Computed values

formula & symmetry & method & remark & cell volume per atom [Å³ per atom] & experimental value \\
\hline
YHf2Zr3N6 & C2/m & r2SCAN+D3(BJ) & - & 12.1 & - \\
TiZrTaSe$_{6}$ & R3 & rVV10 & - & 23.8 & - \\
antiperovskite Cr$_{3}$NAs & - & HSE06 hybrid DFT & doubtful & 11.8 & volume = 11.59 Å³/atom (diffraction) \\
Fe$_{13}$Si$_{2}$ & C2/m & r2SCAN meta-GGA & doubtful & 11.5 & - \\
SrCuGe & P$\bar{6}$m2 & r2SCAN meta-GGA & - & 23.4 & - \\
FeCoNi$_{6}$B$_{4}$ & Amm2 & DFT (PBEsol) & - & 8.5 & - \\
Sn$_{2}$SiSe$_{3}$S & Cm & r2SCAN meta-GGA & - & 30.4 & - \\
LaY$_{2}$PS$_{2}$ & P1 & DFT (PBEsol) & - & 22.4 & - \\
Sn$_{2}$BiSbS$_{5}$ & Cm & DFT (PBEsol) & - & 25.3 & - \\
Ta3Ge2 & P4/mbm & DFT (PBEsol) & - & 16.2 & - \\
Y$_{3}$CuZnAg & I4/mmm & vdW-DF3-opt1 & - & 21.6 & - \\
PdCu$_{3}$Ag$_{5}$ & Imm2 & r2SCAN meta-GGA & - & 15.2 & - \\
NbTi$_{2}$Sn$_{2}$S$_{10}$ & C2/m & r2SCAN+D3(BJ) & - & 21.1 & - \\
In$_{2}$Al$_{2}$NP$_{3}$ & P3m1 & DFT (PBEsol) & - & 20.3 & - \\
η-AuSn$_{4}$ & Ccce & r2SCAN+D3(BJ)+SOC & - & 24.8 & AuSn4 (Aea2): volume = 24.84 Å³/atom (diffraction) \\
LaScPd$_{5}$PtSi & Cm & DFT (PBEsol) & - & 17.1 & - \\
CdHgS2 & P4/mmm & r2SCAN meta-GGA & - & 20.8 & - \\
RbNa$_{2}$AuO$_{2}$ & Pnnm & r2SCAN meta-GGA & - & 18.8 & volume = 18.90 Å³/atom (diffraction) \\
FePSe & P2$_{1}$/c & PET-OMAD-S (machine-learned potential) & - & 14.0 & - \\
Pt4Zn3Au & Fmm2 & SG4 & - & 14.7 & - \\
SrAu$_{2}$AgZn$_{2}$ & P$\bar{3}$m1 & DFT (PBEsol) & - & 20.0 & - \\
Ti$_{6}$Co$_{2}$NiPd$_{3}$ & Cmmm & EAM (force field) & - & 15.4 & - \\
BaAgPb$_{6}$ & P4/mmm & PET-OMAD-S (machine-learned potential) & - & 32.5 & - \\
ordered In$_{0.4}$Ga$_{0.6}$P$_{0.2}$As$_{0.8}$ & Imm2 & HSE06 hybrid DFT & - & 24.5 & - \\
Nb$_{3}$W$_{2}$Mo$_{3}$ & P$\bar{1}$ & PET-OMAD-S (machine-learned potential) & - & 16.2 & - \\
Pb$_{2}$AlBiO$_{6}$ & Fm$\bar{3}$m & SevenNet-l3i5 (machine-learned potential) & - & 13.3 & - \\
NbVW2Si2C6 & Cm & r2SCAN meta-GGA & - & 11.9 & - \\
ordered Mg$_{0.5}$Hg$_{0.5}$Te$_{0.75}$Se$_{0.25}$ & Pm & WC & - & 31.8 & - \\
NpRh$_{2}$Ge$_{2}$ & I4/mmm & r2SCAN meta-GGA & - & 17.9 & - \\
KLi$_{2}$NiO$_{2}$ & I4/mmm & PET-OMat-S (machine-learned potential) & - & 13.3 & - \\
InSbO$_{3}$ & R$\bar{3}$ & rev-vdW-DF2 & - & 16.8 & - \\
Ni$_{4}$CuSn & C2/m & r2SCAN meta-GGA & - & 12.1 & - \\